Computed values

DFT-PBE gives SrAlF5 (strontium aluminum fluoride) (#15) a calculated least direct gap of 6.92 eV.
DFT-r2SCAN gives Al3IrHf2 (#166) a net moment of 0.00 μB/atom.
DFT-r2SCAN predicts that ReW3GeAs5 (#8) has a density of 11.44 g/cm³, an energy above competing phases of -4 meV/atom, a cohesive energy of 5.07 eV/atom and a states at Fermi level of 0.29 per eV per atom.
DFT-r2SCAN predicts that BeSrSi2N4 (#190) has an energy of formation of -1.44 eV/atom.
r2SCAN+rVV10 gives half-Heusler BiPdLa a net moment of 0.00 μB/atom.
r2SCAN+rVV10 gives the (100) surface of LiRhBi (Pnma) a surface energy of 0.62 J/m2.
r2SCAN+rVV10 predicts that Cs2PtAs2 (Cmcm) has an energy of formation of -0.65 eV/atom.
VASP (mBJ) gives a 1-micrometre layer of GaP containing 1 × 10¹⁵ dopant atoms per cubic centimetre a breakdown voltage of 54.2 V and an electrons' ionisation threshold of 3.45 eV.
evGW0 gives Cs2CaCl4 (I4/mmm) a calculated band gap of 8.59 eV.
DFT-PBE predicts that Ag Σ5(310) with Y has a boundary energy of -0.177 J/m², a work of separation of 1.81 J/m², a segregation energy of the least bound solute of -1.19 eV and a boundary expansion of 1.19 Å.
r2SCAN with spin-orbit coupling gives WAlGaO6 (#149) a spin splitting at the valence edge in r2SCAN of 0.000 meV, a Rashba coefficient of the valence edge in r2SCAN of 0.00 eV Å, a spin splitting at the conduction edge in r2SCAN of 298 meV and a valley splitting of the valence edge in r2SCAN of 0.000 meV.
Our DFT code (PBEsol) predicts that In2O3: In2O3 with 1 F and 2 H added, structure ed1db4 has an energy from the start of 0.18 eV.
DFT-r2SCAN predicts that Hf4NS (#194) has a density of 12.15 g/cm³, an energy above competing phases of 27 meV/atom, a cohesive energy of 6.77 eV/atom and a states at Fermi level of 0.37 per eV per atom.
DFT-HSE06 predicts that GaLa3O6 (#148) has a calculated band gap of 5.34 eV.
r2SCAN+rVV10 gives AlLi3S3 (#15) a volume of 17.8 Å³/atom.
DFT-HSE06 gives threefold oxygen vacancy next to both dopants in (Ta, La) co-doped HfO2 at Δμ(O) = −2 eV a depth of the first electron of 2.09 eV, an optical depth of the first electron of 3.42 eV, a correlation energy U of 0.280 eV and a binding energy of 1.17 eV.
DFT-r2SCAN predicts that PtSrP (#198) has a density of 7.97 g/cm³, an energy above competing phases of -122 meV/atom, a cohesive energy of 4.88 eV/atom and a states at Fermi level of 0.23 per eV per atom.
r2SCAN+rVV10 predicts that the (11-20) surface of RaAuAs (P-6m2) has a work function of 3.13 eV.
r2SCAN+rVV10 gives the (111) surface of half-Heusler LuPdBi (F-43m) a surface energy of 1.61 J/m2.
DFT-r2SCAN predicts that the (10-12) face of CuYbSb (#194) has a surface energy of 0.83 J/m2.
DFT-r2SCAN gives the (21-30) face of NiBa2Si3 (#189) (no spin) a surface energy of 0.95 J/m2.
VASP (PBEsol with hybrid band edges) gives a crystal of CuGaSe2 grown at anion share 1, copper share 1 and a temperature of 650 °C, with zinc doping of 10^20.7 per cm³ a log10 of the holes per cm³ of 17.54, an acceptor level of 0.0408 eV, a log10 of the compensating charge per cm³ of 20.28 and a supersaturation of -0.188 eV.
DFT-r2SCAN predicts that the (112) face of MgYSi (#139) has a work function of 3.91 eV.
r2SCAN+rVV10 gives Zn2GeS4 (#121) a calculated band gap of 2.95 eV.
r2SCAN+rVV10 predicts that AgI (P63/mmc) has a volume of 28.2 Å³/atom. In the lab, AgI (P6mm) shows a volume of 34.45 Å³/atom (diffraction).
DFT-r2SCAN gives Zr2Si2AsTe (#129) an energy of formation of -0.86 eV/atom.
DFT-r2SCAN predicts that the (001) face of Au3Sc4BaGe (#129) has a work function of 1.80 eV.
r2SCAN+rVV10 predicts that ZrAg2K2Te4 (#21) has a density of 4.99 g/cm³, an energy above competing phases of 16 meV/atom and a cohesive energy of 3.55 eV/atom.
r2SCAN+rVV10 gives TiO(SO4) (titanyl sulfate) (#15) a density of 3.11 g/cm³, an energy above competing phases of 39 meV/atom and a cohesive energy of 5.41 eV/atom. When TiO(SO4) (orthorhombic, Pmn21) is measured, the density is 2.96 g/cm³.
DFT-r2SCAN predicts that WYO4Cl (#12) has a net moment of 0.00 μB/atom.
r2SCAN+rVV10 predicts that CaSnO3 (Pnma) has a calculated least direct gap of 3.43 eV.
DFT-r2SCAN gives the (100) face of Heusler TiRu2Si a work function of 3.48 eV.